Compound & Space group & System & Method & Remark & Result & experimental value \\
\hline
chalcopyrite magnesium silicon arsenide & - & gold incorporated on the silicon sublattice, 25% Au doping & HSE06 & - & theoretical largest eigenvalue gap in the neighborhood of the Fermi level 0.652 eV; theoretical energy gap between occupied and unoccupied states 0.000 eV & undoped MgSiAs2 (I-42d): band gap 1.83 eV \\
LuS3Y & Cmcm & - & PET-OMat-S (machine-learned potential) & - & ΔEf -2.08 eV/atom & - \\
Br6Li2Pd & P-31m & neutral hydrogen interstitial, 27-atom cell, chemical potentials of the pure elements & PBEsol & doubtful: it includes the strain energy of another functional's geometry & formation energy E_f 0.30 eV & - \\
Mn2NbV(1 1 0) surface & P4/mmm & thickness t = 4.1 Å & r2SCAN & doubtful & work function 4.40 eV & - \\
CTaTi3 & C2/m & - & vdW-DF2 & - & N(E) within ~0.4 eV of EF 1.024 states/eV per atom & - \\
Cu4FePt3 & P-1 & - & PBEsol & - & N(E) within ~0.4 eV of EF 0.595 states/eV per atom; spin polarization around the Fermi energy -35.83 %; maximum site-projected spin moment 2.869 μ_B & - \\
AuCa2Pt & Fm-3m & sodium incorporated on the calcium sublattice, substituted fraction x = 1/16 & vdW-DF-cx & - & N(E) within ~0.4 eV of EF 0.420 states/eV per atom & - \\
AlGa3Hg2Se4 & Cm & - & r2SCAN & - & average volume per atom 27.8 Å3/atom & - \\
WFe2Al & P4/mmm & (110) surface, 8.1 Å film & SevenNet-0 (machine-learned potential) & - & surface energy 2.03 J m⁻² & - \\
GeMnNa2O4 & Pc & antimony incorporated on the manganese sublattice, substituted fraction x = 1/4 & DD-r2SCANH & - & theoretical largest eigenvalue gap in the neighborhood of the Fermi level 2.379 eV; theoretical energy gap between occupied and unoccupied states 2.311 eV; net μ_spin per cell 16 μ_B; maximum site-projected spin moment 4.311 μ_B & - \\
La4RhPd & P4/mcc & (101) surface, 4.7 Å film & r2SCAN+SOC & - & N(E) within ~0.2 eV of EF 0.983 states/eV per atom & - \\
IrLa2MgO6(0 1 0) surface & P2_1/c & thickness t = 8.4 Å & HISS & doubtful: this k-mesh is coarse for a metal & VBM depth below vacuum 5.96 eV & - \\
Ga5As3Sb2 & Cm & neutral Ga vacancy (next to 4 As), 30-atom cell, from the pure elements & PBEsol & doubtful & formation energy E_f 2.74 eV & - \\
MoS2Se2V & P-6m2 & aluminum incorporated on the molybdenum sublattice, substituted fraction x = 1/4 & LDA & - & N(E) within ~0.4 eV of EF 0.659 states/eV per atom; spin polarization around the Fermi energy -8.94 %; net μ_spin per cell 2.288 μ_B; maximum site-projected spin moment 0.539 μ_B & - \\
ScZn3Zr2(1 1 0) surface & P4/mmm & thickness t = 9.3 Å & PET-MAD-S 1.6 (machine-learned potential) & - & surface energy 1.76 J m⁻² & - \\
CrMoV2(1 1 0) surface & P4/mmm & thickness t = 8.4 Å & BEEF-vdW & - & work function 4.77 eV & - \\
CaB2H8 & P42/m & neutral H interstitial, 44-atom cell, from the pure elements & r2SCAN & doubtful: it includes the strain energy of another functional's geometry & formation energy E_f 3.06 eV & - \\
CoFeNi3 & I4mm & - & PBEsol & - & S-wave velocity of the polycrystalline material 3.276 km/s; Debye characteristic temperature from elastic data 497.3 K & - \\
CsNbO8P2 & C2/m & neutral copper interstitial, supercell of 36 atoms & PBEsol+U & doubtful & net μ_spin per cell 0.005 μ_B; maximum site-projected spin moment 0.005 μ_B & - \\
In2AlGa5P6Sb2 & Cm & - & r2SCAN & - & average distance between Ga and its 4 nearest neighbours 2.473 Å; average distance between Al and its 4 nearest neighbours 2.514 Å & - \\
Al3As3In2P2 & C2 & - & r2SCAN & - & ΔEf -0.56 eV/atom & - \\
Hf2N4NbV(0 1 0) surface & Cm & thickness t = 7.8 Å & PET-OMat-S (machine-learned potential) & - & surface energy 2.30 J m⁻² & - \\
Nb3Mo5 & Im-3m & Ti substituting for Nb, 1 in 12 & r2SCAN+SOC & - & N(E) within ~0.4 eV of EF 0.579 states/eV per atom & - \\
Cd2PbSe4Zn & Cm & - & r2SCAN+SOC & - & direction-averaged hole mass mh (harmonic mean) 0.394 m0 & - \\
Ba3In2As4 & C2/m & Pb substituting for In, 1 in 6 & HSE06 & - & theoretical largest eigenvalue gap in the neighborhood of the Fermi level 0.449 eV; theoretical energy gap between occupied and unoccupied states 0.000 eV & - \\
RuSi3Sr & I4mm & - & r2SCAN & - & cell parameter a 4.231 Å; lattice constant c 10.14 Å; mass per unit volume 4.994 g/cm³; average nearest-neighbor distance 2.542 Å; minimum distance between any two atoms 2.382 Å & - \\
CaCo2P2(1 0 0) surface & P4/nmm & thickness t = 7.7 Å & HSE06 & - & theoretical VBM–CBM gap 0.00 eV & - \\
Hf3S5Se5Sn2 & P3m1 & neutral sulfur antisite on the tin site (site 2 of 2), supercell of 45 atoms & HSE06 & - & theoretical largest eigenvalue gap in the neighborhood of the Fermi level 1.125 eV; theoretical energy gap between occupied and unoccupied states 1.125 eV & - \\
CuGe2La2Pd & P-6m2 & neutral copper vacancy, 24-atom cell, chemical potentials of the pure elements & rev-vdW-DF2 & doubtful: it includes the strain energy of another functional's geometry & formation energy E_f 1.02 eV & - \\
cubic caesium cadmium bromide & - & - & PBEsol & - & average volume per atom 32.9 Å3/atom & volume 30.28 Å³/atom (diffraction) \\
InScSe2(11-20) surface & R-3m & thickness t = 5.8 Å & MS2 & - & EA 3.77 eV & - \\
Nb5Te4 & I4/m & aluminum incorporated on the niobium sublattice (7-fold site), 6.67% Al doping & r2SCAN & doubtful: the cells may differ in a second way, such as a distortion that only some of them made, so their differences needn't come from the stated change & cell parameter a 10.19 Å; lattice constant c 4.116 Å; average distance from the dopant site to its 7 nearest neighbors 2.859 Å; relative variation of the volume per atom 6.590 % & - \\